Task: estimate the r2SCAN+D3(BJ) result for Y2Cl2IBr3 in P1 (remark: doubtful).
Answer: effective mass of electrons 1.38 m₀

Q: What does HISS give for the iron zirconium silicide Fe4ZrSi3 in P4/mmm?
A: The G_VRH is 171.8 GPa, the Young's modulus E in the Hill approximation is 425.9 GPa, the C11 is 498.0 GPa, the C12 is 170.7 GPa, the C13 is 145.9 GPa and the C33 is 531.3 GPa.

Q: What does PET-MAD-S 1.6 (machine-learned potential) give for Cs1 Se1 Te1 Y1 in R3m (remark: without LO-TO splitting)?
A: The highest-frequency Γ mode without LO–TO splitting is 194 cm-1.

Q: What does DFT (r2SCAN) give for CrB-type yttrium monosilicide in Cmcm (remark: without LO-TO splitting)?
A: The highest-frequency Γ mode without LO–TO splitting is 337 cm-1.

Task: estimate the AM05 result for Cd1 F6 Si1 in Fm-3m (remark: without LO-TO splitting).
Answer: highest-frequency Γ mode without LO–TO splitting 701 cm-1

Task: estimate the DFT (r2SCAN) result for Hg4 S1 Se2 Te1 in Cmmm (keeping the Eu4SSe2Te lattice).
Answer: electronic DOS in a window of about ±0.2 eV centered on the Fermi energy 0.667 states/eV per atom

Task: estimate the DFT (PBEsol) result for CsCl-type ZrZn.
Answer: mean atomic volume 17.8 Å³ per atom
When it is measured, the volume is 18.56 Å³/atom (diffraction).

Task: estimate the BEEF-vdW result for calcium pyroniobate in Cmc2_1.
Answer: effective mass of electrons 1.33 m₀

Task: estimate the hybrid DFT (HSE06) result for MnCo2Sn in Fm-3m (+3% biaxial strain in the (001) plane).
Answer: electronic DOS in a window of about ±0.2 eV centered on the Fermi energy 0.512 states/eV per atom, spin polarisation of the electronic states near the Fermi level -59.63 % and highest spin moment of any atom 4.167 μB
In experiments on unstrained MnCo2Sn (L2_1, Fm-3m), the ordered moment is 3.6 μB (for Mn).

Task: estimate the hybrid DFT (HSE06) result for manganese(II) orthovanadate in P-1 (keeping the Zn3V2O8 lattice).
Answer: theoretical bandgap 2.30 eV

Q: What does r2SCAN+D4 give for BaSrO4 in Cmmm (+0.5% biaxial strain in the (100) plane)?
A: The E(ε) − E(0) is 0.409 meV atom⁻¹ and the mean in-plane normal stress in the tension-positive convention is 0.841 GPa.

Task: estimate the DFT (r2SCAN) result for the indium aluminum gallium antimonide In3AlGa2Sb6 in P31m.
Answer: mass per unit volume 5.358 g/cm^3, mean distance to the closest neighbouring atom 2.709 Å, unit cell dimension a 7.750 Å, unit-cell parameter c 7.397 Å, mean nearest-neighbour (NN) distance of gallium for a coordination number of 4 2.700 Å and mean nearest-neighbour (NN) distance of aluminum for a coordination number of 4 2.713 Å